Simulation summary

crystal, space group, case, experiment, method, remark, average volume per atom [A^3/atom]
AlGaInN3, P3m1, at a pressure of 2.5 GPa, -, PET-MAD-S 1.6+D3(BJ) (machine-learned potential), -, 12
NaCl-type CdSe, -, under biaxial strain of +1% in the (001) plane, unstrained CdSe (P63mc): volume = 28.05 Å³/atom (diffraction), DFT (r2SCAN), -, 23
Cs3SeO4F, P-43m, -, -, DFT (r2SCAN), -, 25
ZrHfGe, P4/nmm, -, -, DFT (r2SCAN), -, 20
La2GeSi, Pmc2_1, -, -, hybrid DFT (HSE06), -, 26
AlW, P4/mmm, -, -, EAM (force field), doubtful: it relaxed to a cell whose proportions differ from the given one's by over 8%, 17
V2Hf2CN2, Imm2, -, -, DFT (PBEsol), -, 12
Cd2Sn2STe2Se, Pm, -, -, vdW-DF2, -, 33
NaBO2, C2/c, -, NaBO2 (R-3c): volume = 11.08 Å³/atom (diffraction), HSE06+D3, -, 11
wurtzite BeTe, -, -, -, GFN1-xTB (tight binding), -, 21
CaAl2As2, R-3m, -, -, WC, -, 23
V3ZrP2, I4mm, -, -, hybrid DFT (HSE06), -, 14
C11b AlCr2, I4/mmm, +1% [100] uniaxial strain, -, PET-OMat-S (machine-learned potential), -, 13
Ba4SnSiS8, Pm, -, -, DFT (PBEsol), -, 27
Mg2ZrIn5, C222, -, -, DFT (PBEsol), -, 23
Ga2NiFe5, I4/mmm, under biaxial strain of -2% in the (100) plane, -, CHGNet 0.3.0 (machine-learned potential), -, 12